Computed values

r2SCAN+D3(BJ) gives RbMgCsF4 (I4mm) (remark: without LO-TO splitting) an ω_max(Γ) of 452 cm⁻¹.
DFT (r2SCAN) gives Pb3Sn2S3Se2 (R3m) (at 0.5 GPa) (remark: without LO-TO splitting) an ω_max(Γ) of 231 cm⁻¹.
DFT (PBEsol) predicts that LaRu2In2C (P4/mmm) (remark: without LO-TO splitting) has an ω_max(Γ) of 386 cm⁻¹.
DFT (r2SCAN) gives CaLa2TiO6 (R-3) (remark: without LO-TO splitting) an ω_max(Γ) of 695 cm⁻¹.
PET-MAD-S 1.6 (machine-learned potential) gives MgHf2C (R3m) (remark: without LO-TO splitting) an ω_max(Γ) of 573 cm⁻¹.
DFT (r2SCAN) predicts that ZnSnF6 (R-3) (remark: without LO-TO splitting) has an ω_max(Γ) of 617 cm⁻¹.
SevenNet-0 (machine-learned potential) predicts that BaMgGaSn2 (I-4m2) (remark: without LO-TO splitting) has an ω_max(Γ) of 186 cm⁻¹.
SevenNet-0 (machine-learned potential) gives CsRbS2 (Imm2) (remark: without LO-TO splitting) an ω_max(Γ) of 480 cm⁻¹.
DFT (PBEsol) predicts that In4GaP4Sb (Imm2) (at 1.5 GPa) (remark: without LO-TO splitting) has an ω_max(Γ) of 334 cm⁻¹.
MACE-MPA-0 (machine-learned potential) gives Lu6As2PSb3 (C2/m) (on the lattice of La6As2PSb3) (remark: without LO-TO splitting) an ω_max(Γ) of 181 cm⁻¹.
MACE-MPA-0 (machine-learned potential) predicts that Cd3Hg3S4Se2 (P3m1) (remark: without LO-TO splitting) has an ω_max(Γ) of 262 cm⁻¹.
DFT (PBEsol) predicts that La2Ru2GeSi (P4mm) (at 2 GPa) (remark: without LO-TO splitting) has an ω_max(Γ) of 355 cm⁻¹.
rVV10 gives 4Hb-TaS2 (P6_3/mmc) (-0.5% biaxial strain in the (0001) plane) (remark: without LO-TO splitting) an ω_max(Γ) of 379 cm⁻¹. Measurements on unstrained TaS2 (2H, P63/mmc) find a highest zone-centre phonon of 404 cm⁻¹ (single crystal, 300 K, Raman spectroscopy).
DFT (PBEsol) predicts that AgCu5 (P4/mmm) (-0.75% uniaxial strain along [110]) (remark: doubtful: the k-mesh, or the interpolation on it, may be too coarse; without LO-TO splitting) has an ω_max(Γ) of 250 cm⁻¹.
PET-MAD-S 1.6 (machine-learned potential) predicts that LaPdGa2Si (I4mm) (remark: without LO-TO splitting) has an ω_max(Γ) of 326 cm⁻¹.
DFT (PBEsol) predicts that wurtzite MgSe (P63mc) (remark: without LO-TO splitting) has an ω_max(Γ) of 289 cm⁻¹.